{"compound": "InGa2Al3N6", "space_group": "P31m", "system": "Sn substituting for Ga, 1 in 6", "method": "DFT (r2SCAN)", "lattice constant a [Å]": 5.583, "c [Å]": 5.254, "average nearest-neighbor distance at the 4-coordinate dopant site [Å]": 2.063, "volume change per atom [%]": 2.659}
{"compound": "hexagonal Y5Si3", "space_group": "P6_3/mcm", "system": "palladium substitutional on yttrium (8-fold site), 5% Pd", "method": "DFT (r2SCAN)", "lattice constant a [Å]": 8.480, "c [Å]": 6.302, "average nearest-neighbor distance at the 8-coordinate dopant site [Å]": 2.945, "volume change per atom [%]": -1.074}
{"compound": "triclinic AuAsS4", "space_group": "P-1", "system": "antimony substitutional on sulfur (site 1 of 4), 1 in 24", "method": "r2SCAN+D3(BJ)", "lattice constant a [Å]": 5.759, "lattice constant b [Å]": 6.948, "c [Å]": 8.143, "average nearest-neighbor distance at the 2-coordinate dopant site [Å]": 2.721, "volume change per atom [%]": -1.707}
{"compound": "tetragonal BaMg2AgIn", "space_group": "I4mm", "system": "zinc substitutional on silver, 11.1% Zn", "method": "DFT (r2SCAN)", "lattice constant a [Å]": 4.883, "c [Å]": 11.90, "average nearest-neighbor distance at the 5-coordinate dopant site [Å]": 2.834, "volume change per atom [%]": -0.129}
{"compound": "cubic Mn3Ge", "space_group": "Pm-3m", "system": "platinum substitutional on germanium, 1 in 8", "method": "DFT (PBEsol)", "lattice constant a [Å]": 3.590, "average nearest-neighbor distance at the 12-coordinate dopant site [Å]": 2.541, "volume change per atom [%]": -0.190}
{"compound": "AgC2N3", "space_group": "Pnma", "measured": "a = 16.133, b = 3.612, c = 5.983 Å (diffraction, on the paper's own axes)", "method": "DFT (r2SCAN)", "lattice constant a [Å]": 16.08, "lattice constant b [Å]": 3.505, "c [Å]": 6.200}
{"compound": "rhombohedral TaNbMo2C3", "space_group": "R3m", "method": "DFT (r2SCAN)", "lattice constant a [Å]": 3.115, "c [Å]": 29.75}
{"compound": "tetragonal LaPd2O4", "space_group": "I4_1/a", "method": "DFT (r2SCAN)", "lattice constant a [Å]": 5.931, "c [Å]": 10.31}
{"compound": "tetragonal CaPtSiGe2", "space_group": "I4mm", "method": "DFT (r2SCAN)", "lattice constant a [Å]": 4.378, "c [Å]": 9.913, "mass per unit volume [g/cm3]": 7.140, "⟨dNN⟩ [Å]": 2.583, "minimum interatomic distance [Å]": 2.326}
{"compound": "rhombohedral CdLaPd2", "space_group": "R-3m", "method": "DFT (PBEsol)", "lattice constant a [Å]": 4.619, "c [Å]": 13.86, "mass per unit volume [g/cm3]": 9.032, "⟨dNN⟩ [Å]": 2.798, "average distance between La and its 14 nearest neighbours [Å]": 3.281}
{"compound": "Bi2Si3O9", "space_group": "P63/m", "system": "Cr substituting for Bi, 1 in 4", "method": "DFT (r2SCAN)", "lattice constant a [Å]": 6.699, "c [Å]": 9.570, "average nearest-neighbor distance at the 3-coordinate dopant site [Å]": 1.858, "volume change per atom [%]": -3.568}
{"compound": "CaSn2Bi2", "space_group": "Cmcm", "method": "DFT (r2SCAN)", "lattice constant a [Å]": 4.705, "lattice constant b [Å]": 27.30, "c [Å]": 4.648}
{"compound": "tetragonal MgSc2Sn", "space_group": "P4/mmm", "system": "cadmium substitutional on tin, 1 in 8", "method": "DFT (r2SCAN)", "lattice constant a [Å]": 4.538, "c [Å]": 4.312, "average nearest-neighbor distance at the 12-coordinate dopant site [Å]": 3.135, "volume change per atom [%]": 0.007}
{"compound": "monoclinic La3NOS2", "space_group": "C2/m", "method": "hybrid DFT (HSE06)", "lattice constant a [Å]": 15.85, "lattice constant b [Å]": 4.076, "c [Å]": 10.05, "mass per unit volume [g/cm3]": 5.276, "⟨dNN⟩ [Å]": 2.499, "β angle of the conventional unit cell [°]": 98.02}
{"compound": "tetragonal Mg7InSn2", "space_group": "I4/mmm", "method": "DFT (r2SCAN)", "lattice constant a [Å]": 4.816, "c [Å]": 21.00}
{"compound": "tetragonal CaPdBN", "space_group": "P4/nmm", "system": "oxygen substitutional on nitrogen, 1 in 8", "method": "DFT (r2SCAN)", "lattice constant a [Å]": 3.755, "c [Å]": 7.596, "average distance from the dopant atom to the nearest neighboring atom [Å]": 1.376, "volume change per atom [%]": -0.469}
{"compound": "trigonal Mo2VSe2Te4", "space_group": "P3m1", "system": "bismuth substitutional on selenium (site 1 of 2), 1 in 8", "method": "r2SCAN+rVV10", "lattice constant a [Å]": 3.518, "c [Å]": 20.98, "average nearest-neighbor distance at the 3-coordinate dopant site [Å]": 2.892, "volume change per atom [%]": 1.211}
{"compound": "tetragonal La4PdZn", "space_group": "P4/mcc", "method": "DFT (PBEsol)", "lattice constant a [Å]": 7.395, "c [Å]": 6.041}
{"compound": "1T-vanadium disulfide", "space_group": "P-3m1", "measured": "a = 3.22 Å", "method": "r2SCAN+D3(BJ)", "lattice constant a [Å]": 3.247, "c [Å]": 5.703}
{"compound": "tetragonal Y2Pd5Si2", "space_group": "P4/mmm", "system": "germanium substitutional on silicon, 1 in 8", "method": "DFT (r2SCAN)", "lattice constant a [Å]": 4.143, "c [Å]": 8.981, "average nearest-neighbor distance at the 5-coordinate dopant site [Å]": 2.463, "volume change per atom [%]": 0.457}
{"compound": "tetragonal HfTi3Mn2", "space_group": "P4/mmm", "method": "DFT (r2SCAN)", "lattice constant a [Å]": 3.016, "c [Å]": 10.06, "mass per unit volume [g/cm3]": 7.836, "⟨dNN⟩ [Å]": 2.613, "minimum interatomic distance [Å]": 2.511}
{"compound": "α′-gallium(III) sulfide", "space_group": "Cc", "system": "hafnium substitutional on gallium (site 2 of 2), 1 in 12", "method": "DFT (r2SCAN)", "lattice constant a [Å]": 11.45, "lattice constant b [Å]": 6.517, "c [Å]": 7.065, "average nearest-neighbor distance at the 4-coordinate dopant site [Å]": 2.455, "volume change per atom [%]": 3.264}
{"compound": "orthorhombic TiNb2WAl12", "space_group": "Cmm2", "method": "DFT (r2SCAN)", "lattice constant a [Å]": 5.397, "lattice constant b [Å]": 8.485, "c [Å]": 10.79}
{"compound": "Sr6PdNi", "space_group": "P-31c", "system": "Pt substituting for Pd, 1 in 4", "method": "DFT (r2SCAN)", "lattice constant a [Å]": 7.369, "c [Å]": 14.35, "average nearest-neighbor distance at the 6-coordinate dopant site [Å]": 3.011, "volume change per atom [%]": -0.293}
{"compound": "monoclinic Mg3CdZn2Te6", "space_group": "Cm", "method": "DFT (r2SCAN)", "lattice constant a [Å]": 19.64, "lattice constant b [Å]": 4.489, "c [Å]": 9.019}
{"compound": "AlB2-type chromium diboride", "space_group": "P6/mmm", "measured": "a = 2.97, c = 3.07 Å (hexagonal)", "method": "DFT (r2SCAN)", "lattice constant a [Å]": 2.980, "c [Å]": 3.054}
{"compound": "HfW2TiO8", "space_group": "Imm2", "method": "DFT (r2SCAN)", "lattice constant a [Å]": 6.759, "lattice constant b [Å]": 6.787, "c [Å]": 5.953}
{"compound": "orthorhombic AgCNS", "space_group": "Pnnm", "system": "bismuth substitutional on sulfur, 1 in 8", "method": "DFT (r2SCAN)", "lattice constant a [Å]": 7.138, "lattice constant b [Å]": 11.36, "average distance from the dopant atom to the nearest neighboring atom [Å]": 2.231, "volume change per atom [%]": 3.395}
{"compound": "tetragonal Ba2HfNbO6", "space_group": "I4/mmm", "system": "phosphorus substitutional on oxygen, 1 in 18", "method": "DFT (r2SCAN)", "lattice constant a [Å]": 5.976, "c [Å]": 8.275, "average nearest-neighbor distance at the 2-coordinate dopant site [Å]": 2.324, "volume change per atom [%]": 4.208}
{"compound": "ZrTiSe4", "space_group": "P2/m", "method": "rVV10", "lattice constant a [Å]": 6.108, "lattice constant b [Å]": 3.706, "c [Å]": 6.426}
{"compound": "Sn4GeS4Se", "space_group": "Cm", "system": "Sb substituting for Sn (site 1 of 4), 1 in 12", "method": "DFT (PBEsol)", "lattice constant a [Å]": 6.930, "lattice constant b [Å]": 3.952, "c [Å]": 17.02, "average nearest-neighbor distance at the 6-coordinate dopant site [Å]": 2.853, "volume change per atom [%]": -0.824}
{"compound": "tetragonal Li2Ag2TiS4", "space_group": "I-42m", "system": "vanadium substitutional on titanium, 1 in 4", "method": "hybrid DFT (HSE06)", "lattice constant a [Å]": 5.957, "c [Å]": 10.78, "average nearest-neighbor distance at the 4-coordinate dopant site [Å]": 2.243, "volume change per atom [%]": -0.544}